Calculated properties

tetragonal MoCu (P4/mmm) was studied in LDA, where its theoretical band gap equals 0.0 eV.

Within r2SCAN, trigonal ScYGaN3 (P3m1) is found to have a formation energy of -1.4 eV/atom.

Ti3CN (R3m) was studied in PBEsol, where its formation energy equals -1.2 eV/atom.

AuCuIn2 (P-3m1) was studied in PBEsol, where its lowest optical phonon at the zone centre (negative if imaginary) equals 95.83 cm⁻¹, its resistivity from phonons at 300 K (in the basal plane) equals 7.279 μΩ cm, its resistivity from phonons at 300 K (along c) equals 10.01 μΩ cm, its electron-phonon coupling constant λ equals 0.497 and its electrons' mean free path at 300 K equals 11.55 nm.

cubic Cu2O (cuprous oxide) (Pn-3m) (pressurized to 10 GPa) was studied in PBEsol (remark: doubtful), where its static dielectric constant equals 13. When Cu2O (Pn-3m) at ambient pressure is measured, the static permittivity is 7.5.

Within PBE, CsCl-type LuAu is found to have a formation energy of -0.9 eV/atom.

Within PBE, cubic Na2Te (sodium telluride) (Fm-3m) (pressurized to 6 GPa) (remark: doubtful) is found to have a hole mass (harmonic mean over directions) of 0.620 m_e.

Within PBEsol, tetragonal barium tungstate is found to have an elastic constant C44 of 26.66 GPa, a highest zone-centre vibration of the computed cell of 916.5 cm⁻¹, a Poisson's ratio (Hill average) of 0.325, a longitudinal speed of sound in a polycrystal of 3.863 km/s, a transverse speed of sound in a polycrystal of 1.969 km/s and an elastic Debye temperature of 258.3 K.

Within PET-OMat-S (machine-learned potential), rhombohedral Li5Cd2 (R-3m) is found to have a formation energy of -0.2 eV/atom.

tetragonal LiPN2 (I-42d) (pressurized to 5 GPa) was studied in PBE0@PBE, where its theoretical smallest direct gap equals 6.590 eV.

GaAs (gallium arsenide) (biaxial ε∥ = -1.5%, (111) plane) was studied in PBEsol, where its bulk modulus equals 78 GPa. As measured, unstrained GaAs (F-43m) has a bulk modulus of 75.5 GPa (300 K, adiabatic).

Within PET-MAD-S 1.6 (machine-learned potential), trigonal TiWN (P3m1) is found to have a bulk modulus of 271 GPa.

AlN (aluminum nitride) (+2.4% axial strain in the [1-100] direction) was studied in PBEsol0, where its theoretical smallest direct gap equals 6.020 eV. In experiments on unstrained AlN (2H, P63mc), the band gap is 6.2 eV (300 K).

Within r2SCAN, L12 YPt3 is found to have a Poisson's ratio (Hill average) of 0.315, a longitudinal speed of sound in a polycrystal of 4.220 km/s, a transverse speed of sound in a polycrystal of 2.193 km/s and an elastic Debye temperature of 283.1 K.

Within EAM (force field), CsCl-type TaMo is found to have a longitudinal speed of sound in a polycrystal of 4.923 km/s, a transverse speed of sound in a polycrystal of 2.511 km/s and an elastic Debye temperature of 327.6 K.

tetragonal HfSnTiN3 (I4mm) was studied in r2SCAN, where its resistivity times mean free path, ρλ (along c) equals 72.61 10⁻¹⁶ Ω m².

Within rSCAN, Pb2SSe (P3m1) (remark: doubtful: it includes the strain energy of another functional's geometry) is found to have a formation energy of -0.6 eV/atom.

hexagonal TiMoCu2 (P-6m2) was studied in SevenNet-0 (machine-learned potential), where its elastic constant C11 equals 131.7 GPa, its elastic constant C12 equals 184.1 GPa, its elastic constant C13 equals 102.9 GPa, its elastic constant C33 equals 186.4 GPa and its elastic constant C44 equals 29.69 GPa.

Within r2SCAN, GaAl2NP2 (P3m1) (-1.5% biaxial strain in the (0001) plane) is found to have a lattice constant a of 3.552 Å, a lattice constant c of 9.070 Å, a density of 3.344 g/cm³, a mean distance to the nearest neighbour of 2.141 Å, a shortest distance from P to its first shell of neighbours of 2.262 Å and a longest distance from P to its first shell of neighbours of 2.351 Å.

tetragonal TaMo2 (I4/mmm) was studied in r2SCAN, where its elastic constant C13 equals 158.2 GPa, its elastic constant C33 equals 429.8 GPa, its elastic constant C44 equals 100.6 GPa, its Drude plasma energy (mean over directions) equals 6.941 eV, its Drude plasma energy (in the basal plane) equals 7.185 eV and its Drude plasma energy (along c) equals 6.425 eV.

A15 Mo3Si (Pm-3n) was studied in AM05, where its density of states within about 0.2 eV of the Fermi level equals 0.490 states/eV per atom.

Within LDA, hexagonal CaScSiH (P-6m2) is found to have a transverse speed of sound in a polycrystal of 3.354 km/s and an elastic Debye temperature of 426.4 K.

Within PBEsol, tetragonal ZrTaC2 (P4/nmm) is found to have a density of 10.45 g/cm³, a mean distance to the nearest neighbour of 2.220 Å, a lattice constant a of 3.216 Å, a lattice constant c of 9.098 Å and a mean distance from the Zr site to its 6 nearest neighbours of 2.298 Å.

Within SevenNet-0 (machine-learned potential), CdTe (cadmium telluride) (pressurized to 1 GPa) is found to have a volume of 35 Å³/atom. As measured, CdTe (F-43m) at ambient pressure has a volume of 34.01 Å³/atom (diffraction).

Within GW (G0W0@PBE), tetragonal SnSi3 (P-4m2) is found to have a theoretical band gap of 0.6 eV.

Within LDA, tetragonal B2AsSb (P-4m2) is found to have a theoretical band gap of 0.8 eV.

orthorhombic silicon disulfide (biaxial ε∥ = -1.2%, (100) plane) was studied in LDA, where its volume equals 22 Å³/atom. Measurements on unstrained SiS2 (Ibam) find a volume of 24.96 Å³/atom (diffraction).

theta-TaN (P-6m2) was studied in RPBE+SOC, where its density of states within about 0.2 eV of the Fermi level equals 0.024 states/eV per atom.

AlB2-type ZrB2 (P6/mmm) (at 10 GPa) was studied in PBEsol, where its resistivity at 300 K equals 4 μΩ cm. When ZrB2 (AlB2 type, P6/mmm) at ambient pressure is measured, the resistivity is 9.2 μΩ cm (293 K).

β-cobalt aluminide was studied in r2SCAN, where its density of states within about 0.2 eV of the Fermi level equals 0.346 states/eV per atom and its mean Fermi velocity equals 2.979 10⁵ m/s.

Ru2Si (P-62m) was studied in SCAN, where its density of states within about 0.2 eV of the Fermi level equals 0.636 states/eV per atom.

Within GFN1-xTB (tight binding), wurtzite boron phosphide (P63mc) is found to have an energy relative to the zinc blende structure of 18.71 meV/atom.